Computed values

Crystal, Symmetry, System, Theory, Theoretical band gap [eV], lab value
CaCu5-type LaCo5, -, ε_biax = +0.75% in the (0001) plane, PBE, 0.0, -
trigonal Se, P3121, -1% uniaxial strain along [11-20], HSE06@PBE, 1.5, unstrained Se (P3121): band gap = 1.79 eV
ordered Mg0.4Zn0.6O, Cm, ε_biax = -0.5% in the (001) plane, PBE, 1.5, "Mg0.4Zn0.6O (alloy, wurtzite, P63mc): optical gap = 4.35 eV (film, 298 K, direct-gap plot, excitonic edge, barrier layer, optical transmittance)"
Na2CdHfO4, I-4m2, at 3 GPa, GLLB-SC, 4.2, -
CoTiNi2Ge4, Pm, -, PBE+SOC, 0.0, -
CdZrCSe, P3m1, -, GW (G0W0@PBE), 1.4, -
BiSbI6, -, freestanding sheet, HSE06@PBE, 2.9, -
Cs3P, Fm-3m, 2 GPa, PBE+D3(BJ), 0.8, -
NaMgAs, P4/nmm, -0.5% uniaxial deformation along [100], HSE06, 1.8, -
Fe5Pt3, Im-3m, lattice parameters set to Fe5Co3 values, revTPSS, 0.0, -
Zr3Ta3Sb4, Amm2, -, r2SCAN, 0.0, -
Sr3Ir2O7, Ccce, +2% uniaxial strain along [100], PBEsol, 0.0, "unstrained Sr3Ir2O7 (tetragonal Ruddlesden-Popper n=2, Ccce): band gap = 0.13 eV (quoted earlier experiment)"
1T-hafnium(IV) selenide, -, -, HSE06@PBE, 1.0, "band gap = 1.13 eV (CdI2 type, indirect, optical absorption)"
ordered OsSe1.5Te0.5, P3m1, -, PBE, 0.0, -
AlB2N3, Cc, -, HSE06, 4.6, -
AgGaSeTe, P4/mmm, -, vdW-DF-C09, 0.0, -